[isotropic Eliashberg theory in r2SCAN] hafnium tin carbide MAX phase (P63/mmc): isotropic Migdal–Eliashberg critical temperature = 0.4 K
[rev-vdW-DF2] hexagonal TaWSe4 (P-6m2): formation energy = -0.67 eV/atom
[r²SCAN] Ni3Si (Pm-3n): formation energy = -0.25 eV/atom [measured: Ni3Si (Pm-3m): formation enthalpy = -149 kJ/mol (298 K)]
[r²SCAN] monoclinic Ca2TaMoO6 (P21/m): net magnetic moment μ = 0.00 Bohr magnetons per atom
[r²SCAN] trigonal Ti2Ta3Mo4 (P-3m1): atomic volume = 16.5 Å^3/atom
[r²SCAN] tetragonal Hf2NbGe2 (P4/mbm): net magnetic moment μ = 0.00 Bohr magnetons per atom
[r2SCAN+rVV10] rhombohedral Hg2TeS (R3m): bulk modulus B_0 = 47 GPa
[HSE06] triclinic DySbO4 (P-1) (remark: 4f levels left out): calculated energy band gap = 4.26 eV
[an optimally tuned hybrid (PBE-based, with a spin-orbit correction)] orthorhombic Cd4Te3Se (Pmm2): calculated energy difference ΔE_g between the smallest direct and fundamental band gaps using the optimally tuned (OT) hybrid = 0.00 eV
[HSE06+D3] tetragonal Zn5SeS4 (I-4): net magnetic moment μ = 0.00 Bohr magnetons per atom
[r2SCAN+rVV10] Sc3Ir2 (P-3m1): atomic volume = 19.3 Å^3/atom
[r²SCAN] rhombohedral Sr2Au6Ge3 (R-3c): ρ_calc = 11.24 g/cm^3, formation energy ΔE_cp relative to the most competing phases = 71 meV/atom, cohesive energy = 3.67 eV/atom, total DOS at the Fermi energy = 0.34 per eV per atom
[Ziman's formula (on r2SCAN's electron-phonon coupling, with PBEsol's spin-orbit correction)] tetragonal yttrium platinum borocarbide (I4/mmm): phonon-limited (1/ρ)(dρ/dT) at T = 300 K = 0.398 % per K
[Boltzmann equation in r2SCAN+U] triclinic perovskite bismuth nickelate: proportion of κ_lat due to intermode phonon tunnelling at 300 K (Boltzmann transport, r²SCAN+U) = 12.17 %, mean fractional linewidth ⟨Γ/ω⟩ at T = 300 K from the r2SCAN+U phonon Boltzmann equation = 2.75 %
[Boltzmann equation in r2SCAN+rVV10] trigonal TmAgTe2 (P-3m1): mean phonon Γ/ω (r2SCAN+vdW, 300 K) = 8.1 %
[r²SCAN] tetragonal Zr3Si(100) surface (P42/n): E_surf = 1.95 J m-2
[HSE06] In2Ga4O9 (P-3c1): calculated energy band gap = 3.68 eV
[HSE06] Ruddlesden–Popper K2La2Ti3O10: calculated minimum direct energy gap = 3.76 eV, calculated SOC-corrected band gap = 3.57 eV [measured: band gap = 3.63 eV (powder, diffuse reflectance)]
[HSE06] monoclinic K3Tb(PO4)2 (P21/m) (remark: 4f levels left out): calculated minimum direct energy gap = 7.06 eV, calculated SOC-corrected band gap = 6.99 eV
[r2SCANh] rhombohedral Rb2Ta4O11 (R-3c) (remark: without LO-TO splitting): ω_max(Γ) = 913 cm⁻¹
[r2SCAN+rVV10] nevskite (bismuth monoselenide): ρ_calc = 7.96 g/cm^3, formation energy ΔE_cp relative to the most competing phases = 5 meV/atom, cohesive energy = 2.98 eV/atom, total DOS at the Fermi energy = 0.06 per eV per atom [measured: density = 8.4 g/cm³ (hexagonal)]
[r²SCAN] Lu5Ni2Pb (I4/mcm): bulk modulus B_0 = 68 GPa
[HSE06] orthorhombic Ba2SnSe3F2 (Pnma): calculated energy band gap = 2.77 eV [measured: Ba2SnSe3F2 (orthorhombic): band gap = 2.49 eV]
[r²SCAN] orthorhombic AgPS (Pnma): e-ph coupling parameter for 0.05 doped holes per atom using the r²SCAN functional = 0.272, r2SCAN logarithmically averaged phonon energy ħω_log at a doping of 0.05 holes per atom = 10.0 meV, superconducting T_c from an anisotropic r2SCAN calculation at a hole concentration of 0.05 per atom = 0.0 K, superconducting T_c at 0.05 holes/atom (r2SCAN) = 0.0 K